Formula	Space group	Case	Theory	Result	experimental value
RbKSeS	P3m1	fixed CsKSeS cell	rMS-RPBEl	theoretical band gap 1.6 eV	-
Ni3PdTl8	Pm-3m	-	WC	theoretical band gap 0.0 eV	-
2H-MoTe2	P63/mmc	-	r2SCAN+rVV10	volume 26 Å³/atom	volume 24.96 Å³/atom (diffraction)
CaZnSn	P63/mmc	fixed BaZnSn cell	optB88-vdW	density of states within about 0.2 eV of the Fermi level 0.330 states/eV per atom	-